Calculated properties

Mo2GeB2 (I-4m2) | r2SCAN meta-GGA | volume: 11 Å³ per atom
intermetallic TaRu2 (Pnma) | r2SCAN meta-GGA | volume: 15 Å³ per atom
zinc platinum tantalum oxide (Zn7PtTa16O48) (C2/m) | r2SCANh | volume: 11 Å³ per atom
lithium lead cadmium telluride (Li2PbCdTe4) (Pmn2_1) | r2SCAN+rVV10 | volume: 33 Å³ per atom
Rb12Zn17GeS24 (C2) | r2SCAN meta-GGA | volume: 24 Å³ per atom
orthorhombic Sb2O3 (Pccn) | r2SCAN+rVV10 | volume: 16 Å³ per atom; vs measured: volume = 16.56 Å³/atom (diffraction)
sodium cadmium bromide (NaCdBr3) (R-3) | HSE06 hybrid DFT | volume: 30 Å³ per atom
Zr7Ni8AlAs8 (Pm) | r2SCAN meta-GGA | volume: 15 Å³ per atom
zirconium tantalum nitride (ZrTaN) (P4/nmm) | r2SCAN meta-GGA | volume: 14 Å³ per atom
thallium tungsten oxide (Tl2W2O7) (P2_1/c) | r2SCAN+U+rVV10 | volume: 15 Å³ per atom
intermetallic MgCu4Sn (F-43m) | r2SCAN meta-GGA | volume: 14 Å³ per atom
strontium zirconium oxide (Sr2Zr7O16) (R-3) | r2SCAN meta-GGA | volume: 13 Å³ per atom
Sc6SeS5 (C2/m) | r2SCAN meta-GGA | volume: 18 Å³ per atom
NiV3O6 (R3) | r2SCAN meta-GGA | volume: 10 Å³ per atom
MgBa3As2F2 (P-1) | r2SCAN meta-GGA | volume: 27 Å³ per atom
Ni2Ir3Pt3 (P4/nmm) | r2SCAN meta-GGA | volume: 14 Å³ per atom